First-principles data

With PBEsol, we obtain for Cd2Zn2Se2TeS [P3m1] (on the lattice of Hg2Zn2Se2TeS) (remark: without LO-TO splitting) a top zone-centre optical mode of 300 1/cm.

Calculations on ordered Cd0.8Hg0.2Se [I-4m2, no. 119] with PBEsol yield a B_0 of 52 GPa.

With PBEsol, we obtain for W3Mo3Co7 [R3m, no. 160] (under uniaxial strain of +2% in the [0001] direction) a mean strain normal to the load axis of -0.459 %.

Calculations on W2MoReS8 [Pmm2, no. 25] (under uniaxial strain of +1.5% in the [100] direction) with PBE+D3(BJ) yield a unit-cell edge length a of 3.186 angstrom, a lattice constant b of 12.07 angstrom, a unit cell dimension c of 5.444 angstrom, a density ρ of 7.192 g/cm³, an average nearest-neighbour interatomic distance of 2.395 angstrom and a minimum first-shell distance around Re of 2.363 angstrom.

With LDA, we obtain for TiPdNi2Si4 [Pm] a unit-cell edge length a of 5.639 angstrom, a lattice constant b of 2.954 angstrom, a unit cell dimension c of 6.309 angstrom, a density ρ of 6.068 g/cm³, an average nearest-neighbour interatomic distance of 2.363 angstrom and an angle between the a and c axes of the conventional cell of 91.01 deg.

With LDA, we obtain for Zr2TiSSe5 [Cm, no. 8] a near-Fermi-level density of states (DOS, window half-width ≈ 0.2 eV) of 0.127 states/eV per atom.

Calculations on ordered In0.5Al0.5Bi [R-3m, no. 166] (under uniaxial strain of +3% in the [0001] direction) with r2SCAN yield a near-Fermi-level density of states (DOS, window half-width ≈ 0.2 eV) of 0.568 states/eV per atom and an avg. Fermi velocity v_F of 8.341 10⁵ m/s.

Calculations on AsAlO3 [R3m, no. 160] with SevenNet-l3i5+D3(BJ) (machine-learned potential) yield a mean atomic volume of 11 Å³ per atom.

Calculations on 3R-WS2 [R3m] with PBE+D3(BJ) yield a lowest optical phonon frequency at Γ (imaginary shown as negative) of 296.3 1/cm.

With PBE, we obtain for Ni2CuSn [P3m1, no. 156] ((0001) in-plane biaxial strain of -4.5%) a unit-cell edge length a of 4.049 angstrom, a unit cell dimension c of 10.90 angstrom, a density ρ of 9.646 g/cm³, an average nearest-neighbour interatomic distance of 2.485 angstrom, a minimum first-shell distance around Sn of 2.489 angstrom and a largest Sn–ligand distance in the first coordination shell of 3.026 angstrom.

With PBEsol, we obtain for a sheet of TiMoSe3Te a near-Fermi-level density of states (DOS, window half-width ≈ 0.2 eV) of 0.584 states/eV per atom.

Calculations on a 2D form of ordered Sb2Se1.5Te1.5 (biaxially strained in plane by -3%) with PBE yield an average nearest-neighbour interatomic distance of 2.866 angstrom, a thickness excluding van der Waals radii of 7.837 angstrom, a minimum first-shell distance around Te of 2.970 angstrom and a largest Te–ligand distance in the first coordination shell of 3.136 angstrom.

With PBEsol, we obtain for KScZr2O6 [Amm2] a CBM effective mass of 1.57 m₀.

Calculations on IrAl2 [Fm-3m, no. 225] with r2SCAN yield a mean atomic volume of 17 Å³ per atom.

Calculations on rock-salt NaCl [Fm-3m] (at 1 GPa) with PBE yield a mean atomic volume of 22 Å³ per atom. When NaCl (Fm-3m) at ambient pressure is measured, the volume is 22.43 Å³/atom (298 K, diffraction).

With PBE, we obtain for AgAlW2O8 [C2/c, no. 15] a CBM effective mass of 2.44 m₀.

Calculations on L10 FePd with EAM (force field) yield a lowest optical phonon frequency at Γ (imaginary shown as negative) of 170.3 1/cm.

Calculations on ScGaBi2O6 [R3, no. 146] (under uniaxial strain of -0.8% in the [11-20] direction) with PBE yield a mean atomic volume of 13 Å³ per atom.

With r2SCAN, we obtain for AlB3P4 [P-6m2, no. 187] a calculated band gap E_g of 0.6 eV.

Calculations on Fe3Si [Pm-3n] with PBE yield a density ρ of 7.102 g/cm³, an average nearest-neighbour interatomic distance of 2.319 angstrom, a unit-cell edge length a of 4.506 angstrom and a mean distance between the iron site and the 14 closest atoms of 2.618 angstrom. As measured, Fe3Si (Fm-3m) has a density of 7.24 g/cm³ (X-ray).

Calculations on In2GaAlN4 [P3m1, no. 156] (+1% biaxial strain in (0001), no Poisson relaxation) with GW (G0W0 from PBEsol) yield a calculated band gap E_g of 1.1 eV.

With PBE, we obtain for Al2PAs [P3m1] (at 1 GPa) a mean atomic volume of 22 Å³ per atom.

With PBE, we obtain for RhMg [Pm-3m, no. 221] (fixed RhAl cell) a near-Fermi-level density of states (DOS, window half-width ≈ 0.2 eV) of 0.727 states/eV per atom.

With SevenNet-0 (machine-learned potential), we obtain for Al4P2AsSb [Pmm2, no. 25] (under uniaxial strain of +3% in the [001] direction) a mean atomic volume of 23 Å³ per atom.